Computed values

compound	symmetry	case	functional	remark	result	measured
AlGa2P3	Pm, no. 6	neutral gallium vacancy (site 4 of 4), 24-atom supercell, elemental reference states	PBEsol	doubtful	formation energy 4.3 eV	-
CoY2Zn	Fm-3m, no. 225	copper-on-cobalt substitution, sublattice concentration 1/8	AM05	-	density of states within about 0.4 eV of the Fermi level 0.752 states/eV per atom	-
S3SbY	P21/m, no. 11	-	PET-OMAD-S (machine-learned potential)	-	formation energy -1.2 eV/atom	-
BSe4Y5	I4/m, no. 87	indium-on-yttrium substitution (next to 2 B and 4 Se), sublattice concentration 1/15	PBEsol	-	density of states within about 0.4 eV of the Fermi level 0.377 states/eV per atom	-
Pt3CuAl6	P3m1	(11-20) surface, 6.3 Å film	HSE03	-	work function 4.7 eV	-
MoPt2-type Pt2W	-	bismuth-on-tungsten substitution, sublattice concentration 1/9	r2SCAN	-	density of states within about 0.4 eV of the Fermi level 0.508 states/eV per atom	-
FeNi2	I4/mmm	-	WC	-	net magnetic moment 1.2 μB/atom	FeNi2 (alloy, Fm-3m): saturation moment per atom = 1.444 μB (2 K, SQUID)
CuAgZnZrSe4	C2	-	PBEsol	-	density 5.586 g/cm³; mean distance to the nearest neighbour 2.444 Å; mean distance from Cu to its 4 nearest neighbours 2.389 Å; mean distance from Ag to its 4 nearest neighbours 2.599 Å	-
NbW2	P-3m1, no. 164	(0001) slab, 11.0 Å thick film	HSE06	-	work function 3.5 eV	-
As2CuYb	P4/nmm, no. 129	tin-on-arsenic substitution (8-fold site), sublattice concentration 1/16	SOGGA	-	density of states within about 0.4 eV of the Fermi level 0.225 states/eV per atom	-
AlMg2NaS4	I-42m, no. 121	-	HSE06	-	formation energy -1.5 eV/atom	-
AlGa4La2Pt3	P-4m2, no. 115	barium-on-lanthanum substitution, sublattice concentration 1/8	PET-OMAD-S (machine-learned potential)	doubtful: it relaxed to a cell whose proportions differ from the given one's by over 8%	substitution energy 1.3 eV	-
Na3VTe4	R3m	-	PET-MAD-S 1.6 (machine-learned potential)	-	volume 31 Å³/atom	-
Ag2HgSe2	C2/m, no. 12	neutral native mercury interstitial, 35-atom supercell, elemental reference states	r2SCAN	-	formation energy 0.8 eV	-
Pt2SiSr	P6222, no. 180	(11-20) slab, 7.2 Å thick film	r2SCAN	-	mean distance to the nearest neighbour 2.486 Å; distance between the film's outermost nuclei 6.255 Å; shortest distance between two atoms 2.262 Å	-
Co3Ga2Ge	Cmmm, no. 65	neutral cobalt vacancy (next to 6 Co, 4 Ga and 4 Ge), 24 atoms per supercell	r2SCAN	-	density of states within about 0.4 eV of the Fermi level 0.438 states/eV per atom; spin polarisation near the Fermi level 10.51 %; net spin moment of the cell 6.433 μB; largest spin moment on one atom 0.919 μB	-